First-principles data

compound	space group	case	functional	remark	volume [Å³/atom]	measured
MgGeO3	No. 15	-	MACE-MPA-0 (machine-learned potential)	-	12.2	volume = 10.88 Å³/atom (293 K, diffraction)
HgZnS2	No. 156	(11-20)-plane biaxial strain: -1%	PET-OMat-S (machine-learned potential)	-	23.2	-
CuGaTe2	No. 123	-	PET-OMat-S (machine-learned potential)	-	23.1	-
SrSi2	P4332	-	DFT (r2SCAN)	-	23.4	volume = 23.26 Å³/atom (diffraction)
Zr3O	P6322	-	DFT (PBEsol)	-	17.4	Zr3O (R-3c): volume = 17.83 Å³/atom (diffraction)
Hg4Se3Te	No. 8	-	PET-MAD-S 1.6 (machine-learned potential)	-	31.2	-
Hf2Zr3Ti3Si8	No. 25	at p = 9 GPa	PET-MAD-S 1.6 (machine-learned potential)	doubtful: it relaxed to a cell whose proportions differ from the given one's by over 8%	15.7	-
GaN	-	-	vdW-DF2	-	12.6	volume = 11.52 Å³/atom (diffraction)